Computed values

At the mBJ level, α-quartz SiO2 (P3221, trigonal) (-1% biaxial strain parallel to (0001)) shows a computed smallest direct gap of 8.604 eV. As measured, unstrained SiO2 (P42/mnm) has an optical gap of 8.75 eV (single crystal, 290 K, optical absorption threshold).
At the optB88-vdW level, tetragonal MoZrO5 (I4mm, tetragonal) (at p = 5 GPa) shows a computed smallest direct gap of 0.878 eV.
At the PBE+D3(BJ) level, hexagonal ordered W0.25Mo0.75S2 (P-6m2, hexagonal) (+1% biaxial strain parallel to (0001)) shows a computed smallest direct gap of 1.462 eV.
At the r2SCAN meta-GGA level, monoclinic Ti2N2O (Cc, monoclinic) shows a computed smallest direct gap of 1.712 eV.
According to SCAN, monoclinic AlSc3YN5 (Cm, monoclinic) has a computed smallest direct gap of 1.396 eV.
At the r2SCAN meta-GGA level, Y3Sc2Al2N7 (R3m) (-1.5% biaxial strain in the (0001) plane) shows a computed smallest direct gap of 1.207 eV.
At the PBE0@PBE level, orthorhombic ordered Sn0.5Ge0.5N (Ima2, orthorhombic) shows a computed smallest direct gap of 2.793 eV.
According to HSE06@PBE, monoclinic NbS2Cl2 (C2/m, monoclinic) (uniaxially strained by -1.2% along [001]) has a computed smallest direct gap of 2.258 eV.
According to HSE06@PBE, a sheet of In3GaSe4 has a computed smallest direct gap of 2.488 eV.
According to r2SCAN meta-GGA, Ga2B3N4P (Imm2) has a computed smallest direct gap of 1.251 eV.
According to r2SCAN meta-GGA, hexagonal ordered Mg0.2Zn0.8O (P63mc, hexagonal) has a computed smallest direct gap of 1.551 eV. When Mg0.2Zn0.8O (wurtzite, P63mc) is measured, the band gap is 3.58 eV (film, 300 K, UV-Vis transmittance and reflectance).
According to HSE06@PBE, monoclinic ordered Si1.5Ge1.5N4 (Pm, monoclinic) (-0.5% biaxial strain parallel to (001)) has a computed smallest direct gap of 4.702 eV.
According to r2SCAN meta-GGA, Li4Cl3Br (Cmmm) (-2% uniaxial strain along [100]) has a computed smallest direct gap of 6.434 eV.
At the HSE06 hybrid DFT level, cubic AgCu3Cl4 (P-43m, cubic) shows a computed smallest direct gap of 2.230 eV.
According to GGA-PBE, orthorhombic HfGe3O8 (Amm2, orthorhombic) has a computed smallest direct gap of 1.996 eV.
At the PBE0 level, Hf3TiO8 (P-4m2) shows a computed smallest direct gap of 4.553 eV.
At the PW91 level, tetragonal Ti4Ca2SrBaO12 (I4/mmm, tetragonal) (+3% biaxial strain parallel to (001)) shows a computed smallest direct gap of 1.746 eV.
At the mBJ level, trigonal Al2LuLaO6 (P-3m1, trigonal) (at p = 3 GPa) shows a computed smallest direct gap of 4.797 eV.
At the HSE06@PBE level, tetragonal NbAlSr2O6 (P4/mmm, tetragonal) shows a computed smallest direct gap of 3.084 eV.
According to r2SCAN meta-GGA, cubic Na3As (Fm-3m, cubic) has a computed smallest direct gap of 0.852 eV.
According to GGA-PBEsol, hexagonal AlN (P63mc, hexagonal) (fixed NbN cell) has a computed smallest direct gap of 2.170 eV. Experiment gives AlN (F-43m) a smallest direct gap of 5.93 eV (film, spectroscopic ellipsometry).
At the B3LYP level, cubic ordered In0.75Ga0.25As (P-43m, cubic) shows a computed smallest direct gap of 0.646 eV. When In0.75Ga0.25As (alloy, F-43m) is measured, the band gap is 0.57 eV (13 K, photoluminescence).
According to HSE03, cubic TlCl (F-43m, cubic) has a computed smallest direct gap of 3.986 eV. As measured, TlCl (Pm-3m) has a smallest direct gap of 3.42 eV.
At the HSE06@PBE level, orthorhombic AlB2N3 (Cmcm, orthorhombic) (at p = 8 GPa) shows a computed smallest direct gap of 4.377 eV.
According to HSE06@PBE, cubic CdRbF3 has a computed smallest direct gap of 6.926 eV.
At the HSE06@PBE level, tetragonal MgSrCl4 (P4/mmm, tetragonal) shows a computed smallest direct gap of 4.517 eV.
According to DFT-LDA, monoclinic Al2GaBAs4 (Cm, monoclinic) has a computed smallest direct gap of 0.348 eV.
At the RPBE level, rhombohedral ordered In0.25Ga0.75P (R3m, rhombohedral) (uniaxially strained by +2.4% along [1-100]) shows a computed smallest direct gap of 0.827 eV.
According to GW (G0W0 from PBE), KTaO3 (Pm-3m) has a computed smallest direct gap of 4.120 eV. Experimentally, it has a smallest direct gap of 4.15 eV (295 K, spectroscopic ellipsometry).
At the r²SCAN+rVV10 level, orthorhombic AlB7N8 (Imm2, orthorhombic) shows a computed smallest direct gap of 3.376 eV.
At the HSE03 level, tetragonal NbTaK2O6 (P4/mmm, tetragonal) shows a computed smallest direct gap of 3.006 eV.
According to GGA-PBE, cubic BiLiCs2Br6 (Fm-3m, cubic) has a computed smallest direct gap of 3.204 eV.